Simulation summary

With WC, we obtain for wurtzite AlN (-0.5% biaxial strain in the (0001) plane) a calculated largest energy gap near the Fermi level of 4.233 eV and a calculated gap between the highest occupied and lowest unoccupied levels of 4.233 eV. When unstrained AlN (adamantine, P63mc) is measured, the band gap is 6.2 eV (300 K).
With SCAN, we obtain for a neutral Li interstitial in LaOI (P4/nmm) (24-atom cell) a calculated largest energy gap near the Fermi level of 3.951 eV and a calculated gap between the highest occupied and lowest unoccupied levels of 0.000 eV. As measured, undoped LaOI (P4/nmm) has a band gap of 4.82 eV (powder, diffuse reflectance).
Calculations on Fe substituting for Co in Ba2CoO4 (Pnma) (1 in 4) with r²SCAN+rVV10 (remark: not the ground state) yield a calculated largest energy gap near the Fermi level of 0.419 eV and a calculated gap between the highest occupied and lowest unoccupied levels of 0.419 eV.
Calculations on tetragonal NbK3O8 (I-42m, no. 121) with r²SCAN+D3(BJ) yield a calculated largest energy gap near the Fermi level of 3.305 eV and a calculated gap between the highest occupied and lowest unoccupied levels of 3.305 eV.
Calculations on Ti-site Nb (Nb(Ti)) (site 2 of 2) in orthorhombic ordered Hf0.25Ti0.75O2 (Immm, no. 71) (16.7% Nb substitution) with mBJ (remark: doubtful: the moment doesn't fit the electron count, so bands are partly filled on this k-mesh) yield a calculated largest energy gap near the Fermi level of 2.640 eV and a calculated gap between the highest occupied and lowest unoccupied levels of 0.000 eV.
With LDA, we obtain for hexagonal InB2N3 (P6_3/mcm, no. 193) a calculated largest energy gap near the Fermi level of 2.242 eV and a calculated gap between the highest occupied and lowest unoccupied levels of 2.242 eV.
With PBE, we obtain for a neutral Mg vacancy (site 2 of 2) in Mg3ZnO4 (Cmmm) (32-atom cell) a calculated largest energy gap near the Fermi level of 2.984 eV and a calculated gap between the highest occupied and lowest unoccupied levels of 0.000 eV.
With PBE+D3(BJ), we obtain for the neutral Al vacancy (V(Al)) in rhombohedral ordered Ga1.5Al0.5O3 (R3, no. 146) (40-atom supercell) a calculated largest energy gap near the Fermi level of 3.024 eV and a calculated gap between the highest occupied and lowest unoccupied levels of 0.000 eV. In the lab, Ga1.5Al0.5O3 (alloy, monoclinic beta, C2/m) shows a band gap of 5.15 eV (film, XPS energy loss onset).